Pb4S3O (Pm) by rVV10 => maximum phonon frequency at Γ (simulation cell) 316.5 cm-1
In2AuSn2 (P3m1) by PET-OMat-S (machine-learned potential) => elastic modulus C44 12.03 GPa, polycrystalline Poisson's ratio ν (Hill average) 0.419, longitudinal wave speed cL in a polycrystal 2.545 km/s, S-wave velocity of the polycrystalline material 0.952 km/s, Debye temperature ΘD from the average sound velocity 106.9 K
Hg3ZnSe2STe (Cm) by Stillinger-Weber (force field) => compression modulus 57 GPa
MgZr2Zn (P4/mmm) by MS2 => formation energy per atom -0.1 eV per atom
CdS (P42/mnm), -1.2% uniaxial strain along [110] by r2SCAN+D4 => average volume per atom 26 Å³ per atom; vs experimental value: unstrained CdS (F-43m): volume = 24.81 Å³/atom (diffraction)
Hf3TaPd2Sb6 (Fmm2) by HSE06 => calculated band-gap energy 0.0 eV
β-Cu2HgI4 (I-42m), +3% uniaxial strain along [001] by TM => calculated smallest direct gap 0.737 eV; vs experimental value: Cu2HgI4 (I-42m): band gap = 1.96 eV (film, optical measurement)
Ti3In (Fmmm) by vdW-DF3-opt1 (remark: doubtful: the average over energy may be far from the value at the Fermi level itself, and can even change the other way) => mean density of states in a window of roughly ±0.4 eV centred on EF 1.147 states/eV per atom